Calculated properties

HfTiCSi in Pmn21, #31 by SCAN => volume 14.2 Å³ per atom
Hf5SiN8 in I-4, #82, under 4 GPa pressure by PET-MAD-S 1.6 (machine-learned potential) => volume 12.4 Å³ per atom
Cs3CoBr5 in I4/mcm, #140 by PBEsol (remark: doubtful) => electron effective mass 2.80 electron masses
ZnSnN2 in R3m, #160, -2% equibiaxial strain in (0001) by LDA => energy relative to the unstrained cell 12.04 meV/atom, mean in-plane stress, positive in tension -7.456 GPa
Pb2ScNbO6 in Amm2, #38 by PBE => hole mass (harmonic mean over directions) 0.593 m_e
Pd3NiGe2Si2 in Pm, #6, -1% equibiaxial strain in (001) by MACE-MPA-0 (machine-learned potential) => energy relative to the unstrained cell 1.655 meV/atom, mean in-plane stress, positive in tension -1.804 GPa
Ag5InSn2 in Pmm2, #25, under 2 GPa pressure by LDA => volume 18.5 Å³ per atom
Cu2SnGeO6 in R3, #146 by mBJ => largest spin moment on one atom 0.780 μB
V6GaGe in Pm-3, -1% biaxial strain in the (001) plane by PBEsol => density 7.069 g/cm³, mean distance to the nearest neighbour 2.388 Å, shortest distance from Ga to its first shell of neighbours 2.638 Å, longest distance from Ga to its first shell of neighbours 2.661 Å, strain normal to the (001) plane 1.470 %
CSi3 in R-3m by r²SCAN (remark: doubtful: differences from other cells or methods may come from unequal k-meshes, smearings or other settings; without LO-TO splitting) => highest zone-center phonon 656 cm⁻¹
CdSbSnBr in Pmmn, #59 by SevenNet-l3i5 (machine-learned potential) => volume 29.9 Å³ per atom
spinel CdY2Se4 in Fd-3m by LDA => calculated band gap 0.39 eV
Mg5In in P-62m, -1.5% uniaxial strain along [0001] by PBE => energy relative to the unstrained cell 0.480 meV/atom, uniaxial stress, positive in tension -0.668 GPa
GeHfO2S in P4/mmm, #123 by AM05 => electron effective mass 0.17 electron masses
Ca6ZrO8 in Fm-3m, #225 by SevenNet-0 (machine-learned potential) => formation energy -3.07 eV per atom
MoSSe, sheet by HSE06 (remark: doubtful: the step to a band edge, which was taken from another method's bands, may not hold here) => work function 5.10 eV
LiGaO2 in R3m, #160 by PBEsol => volume 10.8 Å³ per atom; vs measured: LiGaO2 (Pna21): volume 10.75 Å³/atom (diffraction)
GeSi5N8 in Pm, #6, -2% equibiaxial strain in (010) by rev-vdW-DF2 => electron effective mass 0.50 electron masses
TaNbCo4 in P-6m2, #187, NSP calculation by PBE => lattice constant a 4.752 Å, lattice constant c 7.752 Å, density 11.16 g/cm³, mean distance to the nearest neighbour 2.500 Å
Mg14AgSb in P-6m2, #187, +2% uniaxial strain parallel to [0001] by r²SCAN => volume 22.1 Å³ per atom
Sr2TiNbO6 in Fm-3m by MACE-MPA-0 (machine-learned potential) => lowest optical phonon at the zone centre (negative if imaginary) -94.25 cm⁻¹
BaPbNb2O6 in Fm-3m by PBEsol (remark: without LO-TO splitting) => highest zone-center phonon 718 cm⁻¹
CaMgGeSe3 in P-6 by PET-OMat-S (machine-learned potential) => elastic constant C44 11.87 GPa, Poisson's ratio (Hill average) 0.334, longitudinal speed of sound in a polycrystal 3.945 km/s, transverse speed of sound in a polycrystal 1.969 km/s, elastic Debye temperature 221.2 K
La3Fe2Ga7 in Cmmm, #65 by PBE => magnetic moment 0.00 μB per atom